| Formula | Symmetry | System | Functional | Remark | Result | lab value |
|---|---|---|---|---|---|---|
| Zn7Se4S2Te | Cm | - | HSE06 hybrid DFT | - | calculated band gap 1.90 eV | - |
| SrMg₂CuGa | I4mm, #107 | with the lattice vectors of SrMg₂AuGa | HSE06 hybrid DFT | - | calculated band gap 0.00 eV | - |
| Cs2AgTlCl6 | Fm-3m | - | r2SCAN meta-GGA | - | formation energy -1.49 eV/atom | - |
| CdI2-type HfS₂ | - | +1.2% [11̄00]/[112̄0] shear strain | DD-RSH-CAM | - | calculated band gap 1.83 eV | HfS2 (P-3m1): band gap 1.96 eV (n-type) |
| Ba2Te2SeS | P1 | - | vdW-DF-cx | - | calculated band gap 0.65 eV | - |
| Al₄BP₅ | R3m, #160 | - | GFN1-xTB (tight binding) | - | volume 19.6 Å³/atom | - |
| BaSiTeO₆ | P6̄c2, #188 | - | DFT (PBEsol) | - | mean electron effective mass 0.55 m_e | - |
| Lu₂AlGaW₂O₁₂ | P3̄, #147 | - | mBEEF | doubtful | hole mass (harmonic mean over directions) 2.158 m_e | - |
| V₂Au | C2/m, #12 | uniaxial [001] strain of -2.4% | r2SCAN meta-GGA | - | lattice constant a 9.400 Å; lattice constant b 3.214 Å; lattice constant c 6.047 Å; density 11.38 g/cm³; mean distance to the nearest neighbour 2.553 Å; shortest distance from Au to its first shell of neighbours 2.718 Å | - |
| HfSe2IBr | C2 | - | DFT-LDA | - | hole mass (harmonic mean over directions) 1.566 m_e | - |
| Na₂BeGeSe₃S | P1, #1 | - | r2SCAN meta-GGA | - | lowest optical phonon at the zone centre (negative if imaginary) 67.07 cm⁻¹; mean electronic relative permittivity 5.080; long-wavelength refractive index (mean over directions) 2.254 | - |
| NaBa₂SbO | P4/mmm, #123 | - | MACE-MPA-0+D3(BJ) (machine-learned potential) | - | shear modulus (Hill average) 27.27 GPa; Young's modulus (Hill average) 67.12 GPa; elastic constant C11 84.69 GPa; elastic constant C12 21.30 GPa; elastic constant C13 25.30 GPa; elastic constant C33 62.88 GPa | - |
| SnGeSe4 | C2/m | -0.75% biaxial strain in the (100) plane | DFT-LDA | - | energy relative to the unstrained cell 0.560 meV/atom; mean in-plane stress, positive in tension -0.625 GPa | - |
| MgTiGa₂ | P4/mmm, #123 | +1.6% [001] uniaxial strain, lateral dimensions fixed | mTASK | - | density of states within about 0.2 eV of the Fermi level 0.328 states/eV per atom; mean Fermi velocity 5.866 10⁵ m/s | - |
| MgZn₄S₂Se₃ | R3m, #160 | - | MACE-MPA-0 (machine-learned potential) | - | lowest optical phonon at the zone centre (negative if imaginary) 36.16 cm⁻¹ | - |
| Pt₂Pd₂CoNi₃ | C2/m, #12 | - | PET-OMat-S (machine-learned potential) | - | volume 13.3 Å³/atom | - |
| LuGa₂N₃ | Imm2, #44 | - | DFT (PBEsol) | - | lowest optical phonon at the zone centre (negative if imaginary) 109.5 cm⁻¹; mean electronic relative permittivity 6.484; long-wavelength refractive index (mean over directions) 2.546 | - |
| RbNaTl₂BrCl₃ | Pm, #6 | - | PET-OMAD-S (machine-learned potential) | - | formation energy -1.38 eV/atom | - |
| MgSc4Zr | P4/mmm | - | HISS | - | volume 24.5 Å³/atom | - |
| ordered InP₀.₅Sb₀.₅ | Pmn2₁, #31 | - | HSE06 hybrid DFT | - | calculated band gap 0.18 eV | - |
| LaAgMgGa₄ | P4/mmm, #123 | - | HSE06 hybrid DFT | - | bulk modulus 61 GPa | - |
| VGe₂ | I4/mmm, #139 | - | BEEF-vdW | - | density of states within about 0.2 eV of the Fermi level 0.459 states/eV per atom; mean Fermi velocity 4.604 10⁵ m/s | - |
| W₈AlC₃ | P422, #89 | - | HSE06 hybrid DFT | - | calculated band gap 0.00 eV | - |
| Pb₄SSeTe₂ | R3m, #160 | at 3 GPa | DFT (PBEsol) | - | volume 28.5 Å³/atom | - |
| Bi₂WO₆ | Aea2, #41 | uniaxial [010] strain of -1.5% | DFT (PBEsol) | - | volume 13.6 Å³/atom | unstrained Bi2WO6 (Pca21): volume 13.53 Å³/atom (296 K, diffraction) |
| BeZnSn₂As₄ | I4̄2m, #121 | - | PBEsol+D3(BJ) | doubtful: the gap is so narrow that the bands may be crossed or inverted | calculated smallest direct gap 0.189 eV | - |
| Pd₃MoSe₅ | R3, #146 | - | SOGGA | - | density of states within about 0.2 eV of the Fermi level 0.510 states/eV per atom | - |
| V5Si | Cmmm | - | PET-OMat-S (machine-learned potential) | - | formation energy -0.26 eV/atom | - |
| Fe4Al3Ge | P4/mmm | - | PET-OMat-S (machine-learned potential) | - | formation energy -0.26 eV/atom | - |
| YMgRh₂Ge₂ | P3̄m1, #164 | - | r2SCAN meta-GGA | - | formation energy -0.84 eV/atom | - |
| CdGa₂Se₂ | R3̄m, #166 | - | DFT (PBEsol) | - | mean electron effective mass 0.13 m_e | - |
| Mg₂H₂O₃ | P3̄m1, #164 | uniaxial [112̄0] strain of -1% | rVV10 | - | lowest optical phonon at the zone centre (negative if imaginary) 138.9 cm⁻¹ | - |